Computed values

CuO (P42/mmc), Pb substituting for Cu, 1 in 16 by GAM => density of states within about 0.4 eV of the Fermi energy 0.589 states/eV per atom
intermetallic Pd3Cu3Ga2 (Pmmm), neutral Pd antisite on the Ga site (PdGa), 32-atom cell, from the pure elements by PBEsol => E_f 0.81 eV
rubidium scandium telluride (RbScTe2) (P6_3/mmc), (11-20) slab, 10.6 Å film by HISS+SOC => theoretical direct gap Eg,dir 2.053 eV
(001) intermetallic VMo2 surface (Cmcm), 13.0 Å film by HSE06 => density of states within about 0.2 eV of the Fermi energy 0.619 states/eV per atom
Br1 H1 Hf1 S1, two-dimensional (2D) nanosheet by PBEsol+SOC (remark: doubtful) => ionization potential (IP) 6.53 eV
chromium tungsten molybdenum carbide (Cr2WMoC4) (Pmm2), neutral Mo antisite on the W site (MoW), 32-atom cell by r2SCAN => mean outward relaxation of the nearest neighbours around the defect 0.003 Å, largest host-atom relaxation distance 0.005 Å
intermetallic Hf6HgBi2 (P-62m) by LDA => density of states within about 0.4 eV of the Fermi energy 0.586 states/eV per atom
barium nickel oxide (Ba6Ni5O15) (R32) by HSE06 => theoretical widest gap in the density of states around EF 2.420 eV, theoretical energy gap between occupied and unoccupied states 2.420 eV, largest local magnetic moment (spin contribution) 1.700 Bohr magnetons
Ir8In (I4/mmm), (110) surface, 11.6 Å film by HSE06 (remark: doubtful: it includes the strain energy of another functional's geometry) => surface energy 3.25 J/m^2
AuCu5 (P-62m) by HSE06 => density of states within about 0.2 eV of the Fermi energy 0.238 states/eV per atom
(110) intermetallic Ti2Pd2GaBi surface (I-42d), 8.6 Å film by optB88-vdW (remark: doubtful: it includes the strain energy of another functional's geometry) => surface energy 1.51 J/m^2
Na3Ca2TaO6 (Fddd), Cl substituting for O (site 1 of 2), 1 in 12 by r2SCAN+rVV10 => total spin magnetic moment of the cell 1 Bohr magnetons
intermetallic TiPt8 (I4/mmm) by TM => density of states within about 0.4 eV of the Fermi energy 0.832 states/eV per atom
LaScO3 (lanthanum scandate) (P-6m2), Mg incorporated on the Sc sublattice (MgSc), 1 in 12 by HSE06 => theoretical widest gap in the density of states around EF 2.908 eV, theoretical energy gap between occupied and unoccupied states 0.000 eV [lab value: undoped LaScO3 (Pnma): band gap 6.0 eV (onset of optical conductivity)]
Cu3In2 (P-3m1) by r2SCAN => lattice parameter a 4.228 Å, lattice parameter c 5.365 Å, density 8.404 g cm⁻³, mean distance to the closest neighbouring atom 2.562 Å, minimum distance between any two atoms 2.549 Å
Ge2Bi3SbTe8 (Pm) by optB88-vdW => electron band mass 0.11 m0
Pb7 S3 Se4 (C2/m), neutral vacancy on the S sublattice (VS) (site 2 of 2), 42-atom cell by HSE06 => theoretical widest gap in the density of states around EF 0.489 eV, theoretical energy gap between occupied and unoccupied states 0.489 eV
Ni5Pt3Si4 (I-42m) by r2SCAN => bulk modulus B 199 GPa
N4 Si1 Sn1 Zn2 (Pmn2_1), Ge incorporated on the Si sublattice (GeSi), 1 in 4 by HSE06 (remark: doubtful: it includes the strain energy of another functional's geometry) => ΔE_sub 2.45 eV
magnesium zinc telluride (MgZn2Te3) (I-4m2) by MS0 => theoretical direct gap Eg,dir 1.822 eV
(110) intermetallic Zr2Ta2Rh surface (I4/mmm), 4.7 Å film by PBEsol => workfunction 4.16 eV
strontium calcium zinc silicide (SrCaZn2Si2) (P-3m1), neutral Zn antisite on the Si site (ZnSi), 24-atom cell by OFR2 => density of states within about 0.4 eV of the Fermi energy 0.326 states/eV per atom
Ti5Ni3 (P4/mmm), (110) surface, 10.5 Å film by r2SCAN => mean distance to the closest neighbouring atom 2.475 Å, slab thickness between the outermost nuclei 8.765 Å, minimum distance between any two atoms 2.401 Å
scandium sulfide (Sc2S) (P4/nmm) by r2SCAN => lattice parameter a 3.662 Å, lattice parameter c 9.176 Å
RhGe (Pnma), (001) surface, 12.9 Å film by r2SCAN => workfunction 4.58 eV
intermetallic ScAuSn, (10-10) slab, about 8 Å thick (on the ordered crystal's own axes), with Ag for the outermost Au by LDA => density of states within about 0.2 eV of the Fermi energy 0.700 states/eV per atom
(10-10) intermetallic BaPdAg2In4 surface (R-3m), 5.4 Å film by HSEsol => density of states within about 0.2 eV of the Fermi energy 0.369 states/eV per atom
Y3Fe4Ga4 (I-43m), (001) surface, 7.3 Å film by r2SCAN (remark: doubtful: it includes the strain energy of another functional's geometry) => surface energy 1.49 J/m^2
ilmenite-type magnesium metagermanate (R-3), W incorporated on the Mg sublattice (WMg), 1 in 8 by HSE06 (remark: doubtful: it includes the strain energy of another functional's geometry) => ΔE_sub 7.87 eV
CoCu2 (Fm-3m) by MACE-MPA-0 (machine-learned potential) => frequency of the lowest Γ-point optical mode (negative values denote imaginary frequencies) 152.2 1/cm
As1 Ru1 Se1 (P2_1) by PET-OMat-S (machine-learned potential) => bulk modulus B 134 GPa
Cu2SnP2 (P-3m1) by SevenNet-0 (machine-learned potential) => frequency of the lowest Γ-point optical mode (negative values denote imaginary frequencies) 91.49 1/cm